Calculations on C5H5NTe3 (P-1, No. 2) (-1.2% biaxial strain in the (001) plane) with rVV10 (remark: doubtful: the cell isn't fully relaxed) yield a ΔE vs. the undeformed cell of 0.627 meV per atom and an average in-plane stress (tensile positive) of -0.231 GPa. Calculations on YSn2 (I41/amd, No. 141) with LDA yield a cell volume per atom of 26.6 Å3/atom. Calculations on V3RhPt4 (Amm2, No. 38) (at 4 GPa) with OFR2 yield a density of states within about 0.2 eV of the Fermi energy of 1.010 states/eV per atom. Calculations on Sb2Te3 (diantimony tritelluride) (P-3m1, No. 164) (+3% uniaxial strain along [1-100], other dimensions held) with rev-vdW-DF2 (remark: doubtful: the gap is so narrow that the bands may be crossed or inverted) yield a theoretical minimum vertical band gap of 0.132 eV. Calculations on Rb2TiWN4 (I-4, No. 82) with PBEsol yield a cell volume per atom of 18.3 Å3/atom. With LDA, we obtain for CaAgBi (P63mc) a cell volume per atom of 24.8 Å3/atom. With PBEsol, we obtain for NaGaAsH (P63mc, No. 186) a K0 of 36 GPa. Calculations on WInCl6 (F-43m, No. 216) with HSE06 (remark: doubtful: it includes the strain energy of another functional's geometry) yield a formation enthalpy of -0.85 eV per atom. With PBEsol, we obtain for corundum-type diindium trioxide (R-3c, No. 167) (+2.25% shear strain between [0001] and [1-100]) a ΔE vs. the undeformed cell of 1.291 meV per atom and a tangential stress of 1.356 GPa. Calculations on Ta4Mo3Ir (Pmmm, No. 47) (+2.4% biaxial strain in the (001) plane, other dimensions held) with r2SCAN+SOC yield a density of states within about 0.2 eV of the Fermi energy of 0.561 states/eV per atom, a ΔE vs. the undeformed cell of 31.43 meV per atom and an average in-plane stress (tensile positive) of 12.03 GPa. Calculations on GaVSe4 (Pnc2) with MGGAC yield a theoretical band gap Eg of 0.00 eV. With rev-vdW-DF2, we obtain for Ti2SnPtSe8 (P2/m, No. 10) a formation enthalpy of -0.67 eV per atom. Calculations on U2PtC2 (I4/mmm) with PBEsol+SOC yield a total magnetic moment per atom of 0.35 Bohr magnetons per atom. With r2SCAN, we obtain for In2Al5As4P3 (R3m) (at 0.5 GPa) a cell volume per atom of 23.1 Å3/atom. Calculations on Co3PdGe4 (C2/m, No. 12) with HSE12s yield a theoretical band gap Eg of 0.00 eV. Calculations on HfTiTa2Se2Te6 (P1) with rVV10 yield a density of states within about 0.4 eV of the Fermi energy of 0.583 states/eV per atom. With HSE03, we obtain for FeSbO4 (ferric antimonate) (I41md, No. 109) (+2.4% biaxial strain in the (001) plane) a theoretical minimum vertical band gap of 2.672 eV. With LDA, we obtain for Sc7Ni2Te2 (Imm2, No. 44) (+3% uniaxial strain along [100]) a theoretical band gap Eg of 0.00 eV. With r2SCAN, we obtain for MnNi10 (C2/m, No. 12) (+1.2% uniaxial strain along [010]) a theoretical band gap Eg of 0.00 eV. With TM, we obtain for CrWN2 (Cm) a density of states within about 0.4 eV of the Fermi energy of 0.427 states/eV per atom and a largest local spin magnetic moment μ_spin of 2.358 μ_B. Calculations on WAlO4 (C2/m, No. 12) (+3% biaxial strain in the (100) plane, other dimensions held) with GLLB-SC (remark: doubtful) yield an average electron effective mass of 3.13 mₑ. With HSE06, we obtain for SnSi4O9 (C2, No. 5) (at 3 GPa) a theoretical minimum vertical band gap of 4.509 eV and a directional harmonic mean hole mass ⟨1/mh*⟩⁻¹ of 2.551 mₑ. With HSE06, we obtain for La3Sn4Ge2 (C2/m, No. 12) (on the lattice of La3Al4Ge2) a density of states within about 0.2 eV of the Fermi energy of 0.507 states/eV per atom. With PBEsol, we obtain for Y4PAsSb2 (P2/m, No. 10) a theoretical band gap Eg of 0.00 eV. With HSE06, we obtain for CrBrI2 (Amm2) (remark: not the ground state) a theoretical band gap Eg of 1.61 eV. Calculations on Ga4GeO4 (Cmc21, No. 36) with PBEsol yield a cell volume per atom of 16.9 Å3/atom. Calculations on PbCO3 (lead(II) carbonate) (Pmmn, No. 59) with PBEsol (remark: doubtful) yield a directional harmonic mean hole mass ⟨1/mh*⟩⁻¹ of 2.700 mₑ. With TPSS, we obtain for MnRh2Si (Fm-3m, No. 225) a formation enthalpy of -0.62 eV per atom. With r2SCAN+D3(BJ), we obtain for C3H6N6O5 (P21/c, No. 14) a cell volume per atom of 9.4 Å3/atom. In the lab, it shows a volume of 9.64 Å³/atom (173 K, diffraction). With PBEsol, we obtain for Ni2Co3Cu3Al2 (Pm, No. 6) a cell volume per atom of 11.4 Å3/atom. With HSE06, we obtain for SrIn2SnO6 (R-3, No. 148) (+1% biaxial strain in the (0001) plane, other dimensions held) a theoretical minimum vertical band gap of 3.865 eV, a ΔE vs. the undeformed cell of 2.864 meV per atom and an average in-plane stress (tensile positive) of 3.205 GPa. Calculations on RhAl5 (P4/mmm, No. 123) with LDA yield a density of states within about 0.2 eV of the Fermi energy of 0.353 states/eV per atom.